We ran HSE06@PBE on the (100) surface of HfSnO4 (space group P-421m) (7.3 Å film) and found that its E_vac − E_CBM is 5.14 eV.
When the (11-20) surface of Cd2HgSeTe2 (space group P3m1) (4.5 Å film) is calculated with HSEsol, the E_vac − E_CBM is 3.43 eV.
Experimentally, the (100) surface of Ga2O3 (C2/m) has an electron affinity of 4 eV (single crystal, (100) face, photoemission spectroscopy). We ran r²SCAN on the β-Ga₂O₃ (100) surface (17.9 Å film) and found that its E_vac − E_CBM is 4.44 eV.
We ran r²SCAN on the corundum-type Rh₂O₃ (0001) surface (4.6 Å film) and found that its E_vac − E_CBM is 4.72 eV.
We ran PBE0@PBE on a thin (100)-oriented layer of Al₃Ga₂As₅ (about 8 Å thick ({110} on the underlying cubic axes)) and found that its E_vac − E_CBM is 3.51 eV.
We ran PBE+D3(BJ) on a sheet of Sb2Te3 (space group Pnma) (2 layers) and found that its E_vac − E_CBM is 4.05 eV.
We ran PBE+D3 on the (11-20) surface of CsRbF2 (space group R-3m) (8.4 Å film) and found that its E_vac − E_CBM is 0.90 eV.
When the Zr₂HfS₆ (112̄0) surface (space group P3̄m1) (4.7 Å film) is calculated with HSE, the E_vac − E_CBM is 4.49 eV.
Measurements on LiI (Fm-3m) find an electron affinity of 1.4 eV. When the LiI (101̄0) surface (space group P6₃mc) (4.0 Å film) is calculated with PBE+D2, the E_vac − E_CBM is 1.87 eV.
When a sheet of In3GaTe2Se2 (space group Cm) (1 layer) is calculated with PBE0@PBE (remark: doubtful), the E_vac − E_CBM is 3.82 eV.
When a sheet of Ge2SSe (space group P21/m) (3 layers) is calculated with rev-vdW-DF2, the E_vac − E_CBM is 3.78 eV.
When an atomically thin sheet of beta-GaS (space group P6₃/mmc) (3 layers) is calculated with PBE+D3(BJ), the E_vac − E_CBM is 3.97 eV.
When the GaInP₂ (100) surface (space group Pmn2₁) (8.0 Å film) is calculated with HSE06@PBE, the E_vac − E_CBM is 3.75 eV.
We ran PW91 on a (001) film of TiO2 (about 9 Å thick, with Se for the outermost O) and found that its E_vac − E_CBM is 5.03 eV.
Measurements on InCuSe2 (chalcopyrite, I-42d) find an electron affinity of 4.6 eV (p-type). We ran PBE+D3(BJ) on the InCuSe₂ (112̄0) surface (space group P3m1) (4.1 Å film) and found that its E_vac − E_CBM is 4.02 eV.
We ran HSE03 on an atomically thin sheet of Zr₃Se₂S₄ and found that its E_vac − E_CBM is 5.08 eV.
We ran r2SCAN+D3(BJ) on a neutral missing Te atom (V_Te) (next to 3 Bi and 3 Sb) in a sheet of BiSbTe₃ (35-atom cell) and found that its E_vac − E_CBM is 4.24 eV.
When the AgLiTe (110) surface (space group F4̄3m) (6.9 Å film) is calculated with GGA-PBE, the E_vac − E_CBM is 3.55 eV.
When the GaInNAs (112̄0) surface (space group R3m) (7.4 Å film) is calculated with PW91, the E_vac − E_CBM is 4.45 eV.
When the GaIn₅As₆ (010) surface (space group Cm) (19.5 Å film) is calculated with DFT-LDA, the E_vac − E_CBM is 4.73 eV.
When the (111) surface of antifluorite Mg2Sn (space group Fm-3m) (11.8 Å film) is calculated with r²SCAN, the E_vac − E_CBM is 2.98 eV.
When an atomically thin sheet of tolbachite (CuCl₂) (space group C2/m) (3 layers) is calculated with GGA-PBE, the E_vac − E_CBM is 6.49 eV.
When the (110) surface of rutile MgF2 (space group P42/mnm) (6.5 Å film) is calculated with HSE06@PBE, the E_vac − E_CBM is 2.67 eV.
When the SnCd₂O₄ (010) surface (space group Pbam) (10.0 Å film) is calculated with DFT-LDA, the E_vac − E_CBM is 5.61 eV.